Relaxed structures from a DFT study of Gd on B's site in BN (P63/mmc)

They can include metastable forms and reference structures, such as a clean host or a free molecule. Learned potentials proposed many of the starting structures, and made any amorphous part.

A periodic cell (B47GdN48, charge -1, atomic moments summing to 0.6 μB), relaxed in r2SCAN+rVV10 with forces of up to 0.21 eV/Å left:
96
Lattice="3.7508 -6.4965 6.5286 -7.5016 0 6.5286 -5.001 -8.662 0" pbc="T T T"
Gd -4.516 -7.532 0.552
N -6.335 -7.99 1.668
B -3.773 -5.022 1.74
N -1.258 -3.599 1.747
B -1.277 -5.056 1.759
N -3.757 -3.576 1.783
B -2.516 -2.876 1.808
B -0.007 -2.868 1.763
N -2.532 -1.45 1.831
N -2.521 -5.785 1.872
N 0.016 -1.417 1.927
B -1.293 -0.705 1.863
B -2.483 -7.273 2.059
B -3.689 -9.428 2.228
N -3.59 -8.046 2.682
B -3.749 -7.939 4.325
N -5.017 -7.208 4.728
N -2.506 -11.554 4.813
B -2.52 -10.097 4.85
N -3.758 -9.399 4.807
B -8.747 -7.938 4.846
B -6.239 -7.927 4.831
N -2.494 -7.207 4.811
B -5.007 -5.791 4.829
N 1.243 -5.051 4.823
B -3.762 -12.268 4.862
B -7.496 -10.102 4.921
B -4.994 -10.1 4.897
N -8.756 -9.38 4.887
N -6.254 -9.381 4.891
N -1.257 -9.382 4.866
B -1.27 -7.925 4.888
N -7.511 -7.213 4.89
N 0.001 -7.216 4.943
B -7.504 -5.773 4.874
B -2.504 -5.788 4.891
B -0.008 -5.773 4.921
N -3.756 -5.051 4.878
N -6.26 -5.047 4.897
B -6.254 -3.612 4.891
B -3.752 -3.616 4.92
N -5.006 -2.882 4.91
B -4.997 -1.445 4.857
N -5.005 -11.552 4.953
N -1.251 -5.051 4.97
B -1.252 -3.611 4.969
N -2.504 -2.885 4.958
N -1.239 -12.164 8.006
N -6.258 -12.268 8.092
N -3.753 -12.266 8.081
B -7.502 -11.548 8.094
B -4.995 -11.55 8.088
B -2.489 -11.529 8.087
N -7.494 -10.11 8.141
N -5.005 -10.101 8.092
B -6.248 -9.38 8.104
B -3.761 -9.367 8.11
N -6.253 -7.936 8.108
N -3.768 -7.924 8.097
B -5.013 -7.208 8.071
B -2.518 -7.211 8.098
N -5.022 -5.763 8.071
N -2.524 -5.767 8.082
B -6.275 -5.044 8.138
B -3.771 -5.047 8.056
B -1.269 -5.049 8.111
N -3.759 -3.606 8.078
B -3.762 -13.727 8.159
N -2.521 -10.076 8.169
B -1.264 -9.369 8.217
N -1.273 -7.927 8.18
B -7.502 -7.221 8.204
B -0.021 -7.211 8.245
N -7.516 -5.77 8.206
N -0.037 -5.77 8.195
N -6.263 -3.598 8.187
B -5.005 -2.888 8.182
B -8.727 -9.388 8.304
N -9.982 -10.124 8.359
N -8.715 -7.956 8.351
B -7.492 -14.436 11.096
N -8.757 -13.711 11.118
B -8.766 -12.247 11.21
B -5.023 -5.77 11.25
N -6.258 -13.71 11.264
B -6.253 -12.259 11.292
N -7.508 -11.545 11.278
B -3.759 -7.945 11.318
N -5.002 -7.214 11.335
N -2.505 -7.209 11.284
N -5.01 -11.544 11.381
B -7.516 -10.093 11.377
B -5.01 -10.101 11.402
N -6.257 -9.38 11.418
N -3.756 -9.379 11.4
B -6.262 -7.936 11.422
